First-principles data

According to PBEsol, a (10-10)-oriented AgMnSe2 surface [#164] (9.8 Å film) has a net magnetic moment μ of 1.0 μB per atom. According to PBEsol, a neutral B vacancy defect (v_B) (site 3 of 5) in LiB6C [#38] (64-atom cell) (remark: doubtful) has a net spin magnetisation per cell of 0.329 μB and a largest on-site spin moment of 0.022 μB. According to PBEsol, Ga substituting for Cd in Ba2CdSe3 [Pnma] (1 in 8) (remark: doubtful) has an energy of substitution of 0.5 eV. According to HSE06, In-site Sn (Sn_In) in ordered In0.5Al1.5BP3 [#1] (1 in 4) has an energy of substitution of 1.3 eV. According to DD-r2SCANH, a neutral Ge-on-Cl antisite (Ge_Cl) (site 2 of 2) in Li2PbGeCl6 [#146] (40-atom cell) (remark: doubtful) has a calculated maximum gap around the Fermi energy of 2.977 eV. At the PBEsol level, a (100)-oriented Co3Cu4 surface [#107] (5.0 Å film) (remark: doubtful: the cells may differ in a second way, such as a distortion that only some of them made, so their differences needn't come from the stated change) shows a work function of 4.7 eV. According to HSE06, Pb substituting for Bi in MnBiNbO5 [P1] (1 in 4) has an energy of substitution of 0.1 eV. At the HSE06 level, ordered Cd0.75Zn0.25O [#65] shows a calculated maximum gap around the Fermi energy of 0.921 eV and a calculated energy of the lowest unoccupied state relative to the highest occupied state of 0.921 eV. When Cd0.75Zn0.25O (alloy, Fm-3m) is measured, the optical gap is 2.8 eV. At the HSE12 level, the (001) surface of SrCoGe2O6 [C2/c] (5.3 Å film) shows a net magnetic moment μ of 0.3 μB per atom. At the HSEsol level, a neutral La vacancy defect (Va_La) in LaVNiP2 [#119] (25-atom cell) shows a N(E) within ~0.4 eV of EF of 0.255 states/eV per atom, a spin polarization ratio near the Fermi energy of 65.36 %, a net spin magnetisation per cell of 6.96 μB and a largest on-site spin moment of 1.560 μB. At the PBEsol level, ordered ZnSiP1.5Sb0.5 [#5] shows a bulk modulus B0 of 81 GPa. According to PBEsol, Ge-site Si (Si_Ge) in Sc8Ge3BiTe4 [#166] (1 in 6) has an energy of substitution of 0.4 eV. According to r2SCAN+SOC, a (10-10)-oriented Sc3Pt2Sn3 surface [#189] (19.3 Å film) has a work function of 3.9 eV. According to optB88-vdW, Pb-site Bi (Bi_Pb) in Cs2PbCrCl6 [#87] (1 in 4) has a N(E) within ~0.4 eV of EF of 0.176 states/eV per atom, a spin polarization ratio near the Fermi energy of 98.31 %, a net spin magnetisation per cell of 17 μB and a largest on-site spin moment of 3.706 μB. At the r2SCAN level, Zn substituting for Al (site 1 of 2) in AlH3 [Cmcm] (1 in 18) shows a unit-cell edge length a of 6.467 Å, a length of lattice vector b of 11.07 Å, a lattice parameter c of 6.574 Å, a mean distance between the dopant and its 6 nearest neighbours of 1.715 Å and an atomic volume change ΔΩ/Ω0 of 0.528 %. At the MACE-MPA-0 (machine-learned potential) level, Zr6N5O [#12] shows a cell volume per atom of 12 Å³ per atom. At the PBEsol level, As substituting for Te in Mg2CdHgTe4 [I-4] (1 in 16) (remark: doubtful) shows a net spin magnetisation per cell of 0.210 μB and a largest on-site spin moment of 0.045 μB. At the MACE-MPA-0 (machine-learned potential) level, Ni5AgIn9 [#157] shows a second-order elastic constant C44 of 37.30 GPa and a Hill-averaged Poisson ratio of 0.305. According to r2SCAN, a neutral O vacancy defect (Va_O) (site 8 of 8) in NbV3O8 [#6] (24-atom cell, from the pure elements) (remark: doubtful: it includes the strain energy of another functional's geometry) has an E_f of 4.9 eV. According to HSE06, Mn-site Co (Co_Mn) in LaMnAl3 [#166] (1 in 7) has a N(E) within ~0.4 eV of EF of 0.250 states/eV per atom. At the HSE12s level, a (100)-oriented Ni2ZrGe2 surface [#139] (3.8 Å film) (remark: doubtful: it includes the strain energy of another functional's geometry) shows a surface energy per unit area of 1.8 J m⁻². At the r2SCAN+D3(BJ)-ATM level, Sb-site As (As_Sb) (4-fold site) in Sr2Ag4BiSb3 [#21] (1 in 9) shows an energy of substitution of 0.1 eV. At the PBEsol level, anticotunnite dilithium oxide shows a cell volume per atom of 8 Å³ per atom. As measured, Li2O (Fm-3m) has a volume of 8.22 Å³/atom (diffraction). According to MEAM (force field), a (110)-oriented CoPt2 surface [#139] (7.6 Å film) has a surface energy per unit area of 2.3 J m⁻². At the r2SCAN+D3(BJ) level, a neutral S vacancy defect (v_S) in RbNaZnS2 [#15] (30-atom cell, from the pure elements) shows an E_f of 4.1 eV. At the r2SCAN+D4+SOC level, a (001)-oriented CuIn2Sb2 surface [#14] (11.2 Å film) (remark: doubtful: it includes the strain energy of another functional's geometry) shows a surface energy per unit area of 0.5 J m⁻². At the WC level, the neutral B interstitial (B_i) in AuNiSb [#216] (24-atom cell, from the pure elements) (remark: doubtful: it includes the strain energy of another functional's geometry) shows an E_f of 1.9 eV. According to HSE06, LaAuO [R-3m] has a ΔHf of -2.2 eV/atom. At the HSE06 level, La2C2N4O [#15] shows a unit-cell edge length a of 13.50 Å, a length of lattice vector b of 6.250 Å and a lattice parameter c of 6.120 Å. Experimentally, it has a = 13.53, b = 6.25, c = 6.102 Å (single crystal, single-crystal X-ray diffraction, on the paper's own axes). According to HSE12s, a (100)-oriented ordered MgSe0.8Te0.2 surface [#119] (8.6 Å film) has a calculated min. direct gap of 2.923 eV. According to PBEsol, Pt-site Cu (Cu_Pt) (14-fold site) in Fe3Co3Pt2Ni2 [#6] (1 in 6) has a N(E) within ~0.4 eV of EF of 0.953 states/eV per atom, a spin polarization ratio near the Fermi energy of -47.74 %, a net spin magnetisation per cell of 45.28 μB and a largest on-site spin moment of 2.800 μB. At the optB88-vdW level, SnPt3Se8 [P-3m1] shows a N(E) within ~0.4 eV of EF of 0.169 states/eV per atom.